crystal & space group & system & measured & method & remark & result \\
\hline
FeCo$_2$Ni & I$\bar{4}$m2, no. 119 & +0.8% biaxial strain in the (001) plane & - & HSE06 hybrid DFT & - & DOS near E$_F$ (about ±0.2 eV) 0.303 states/eV per atom; spin polarization around the Fermi energy -36.26 %; maximum local spin moment 3.256 Bohr magnetons \\
C5H4N2O2 & P21/m & - & volume 10.17 Å³/atom (293 K, diffraction) & MACE-MPA-0+D3(BJ) (machine-learned potential) & - & atomic volume 10 Å³ per atom \\
CoPt3Cu4 & C2/m & - & - & HSE06 hybrid DFT & - & theoretical band gap 0.0 eV \\
HfZrTiSe6 & P312 & +0.5% biaxial strain in the (0001) plane & - & rev-vdW-DF2 & - & atomic volume 24 Å³ per atom \\
Ag$_2$GaBiGeO$_6$ & C2, no. 5 & - & - & DFT (PBEsol) & - & electron band mass 1.16 m_0 \\
In$_3$Ga$_3$Sb$_2$As$_4$ & P3m1, no. 156 & - & - & r2SCAN meta-GGA & - & B$_0$ 55 GPa \\
Ti$_3$Mo$_5$ & P4/mmm, no. 123 & -2.4% biaxial strain in the (110) plane & - & HSE06 hybrid DFT & - & DOS near E$_F$ (about ±0.2 eV) 0.861 states/eV per atom; energy relative to the unstrained structure 11.51 meV per atom; mean biaxial stress (tension positive) -5.162 GPa \\
TaSi & Cmmm, no. 65 & - & - & DFT (PBEsol) & - & DOS near E$_F$ (about ±0.2 eV) 0.408 states/eV per atom; mean carrier speed at the Fermi energy 8.387 10⁵ m/s \\
VRhCoPt & Pmmm, no. 47 & - & - & PBEsol+DMFT & - & largest long-lived d-shell local moment in the paramagnetic state 0.413 Bohr magnetons; largest equal-time local magnetic moment of any d shell 1.873 Bohr magnetons; effective mass enhancement 1.465 \\
CuAlSnSe$_4$ & Imma, no. 74 & - & - & WC & - & heat of formation -0.5 eV atom⁻¹ \\
SnPSe & Immm, no. 71 & - & - & PET-OMat-S (machine-learned potential) & without LO-TO splitting & highest Γ-point phonon frequency 698 cm^-1 \\
NbAs & I41md & -2.25% uniaxial strain along [110] & unstrained NbAs (I41md): band gap 0 eV (a metal, no gap) & HSE06 hybrid DFT & - & theoretical band gap 0.0 eV \\